MACE-MPA-0 (machine-learned potential) run on orthorhombic IrMo in Pmma, no. 51 finished: volume = 15.0 Å^3/atom
r²SCAN run on orthorhombic BiSn2Sr2 in Cmmm, no. 65 finished: volume = 33.8 Å^3/atom
GGA-PBEsol run on MgZn4Se4Te in Cm finished: volume = 24.2 Å^3/atom
GGA-PBEsol run on monoclinic Pt2BaP3 in P21/c, no. 14 finished: volume = 22.2 Å^3/atom
GGA-PBEsol run on rhombohedral BiY3C6N12 in R3, no. 146 finished: volume = 16.4 Å^3/atom
MACE-MPA-0 (machine-learned potential) run on trigonal thallium nitrite in P3121, no. 152 finished: volume = 18.0 Å^3/atom
GGA-PBEsol run on Ce2Pt2In in P4/mbm finished: volume = 22.2 Å^3/atom
GGA-PBEsol run on NbAu2 in P6/mmm finished: volume = 16.8 Å^3/atom; vs observed: volume = 16.89 Å³/atom (diffraction)
GGA-PBEsol run on monoclinic Al3Y2S6 in C2, no. 5 finished: volume = 19.8 Å^3/atom
r²SCAN run on cubic ZnNiY2 in Fm-3m, no. 225 finished: volume = 20.8 Å^3/atom
GGA-PBEsol run on rhombohedral Pt3Mg2Si in R-3m, no. 166 finished: volume = 15.9 Å^3/atom
GGA-PBEsol run on orthorhombic Ga2WSbO8 in Cmmm, no. 65 finished: volume = 10.9 Å^3/atom
PET-OMAD-S (machine-learned potential) run on tetragonal Au2WTa5 in P-4m2, no. 115 finished: volume = 17.1 Å^3/atom
PET-OMAD-S (machine-learned potential) run on tetragonal RhTaZr2 in P4/mmm, no. 123 finished: volume = 18.4 Å^3/atom
GGA-PBEsol run on ilmenite-type calcium stannate finished: volume = 13.3 Å^3/atom; vs observed: volume = 13.29 Å³/atom (diffraction)
MACE-MPA-0 (machine-learned potential) run on rock salt indium monoselenide in Fm-3m, no. 225 finished: volume = 26.5 Å^3/atom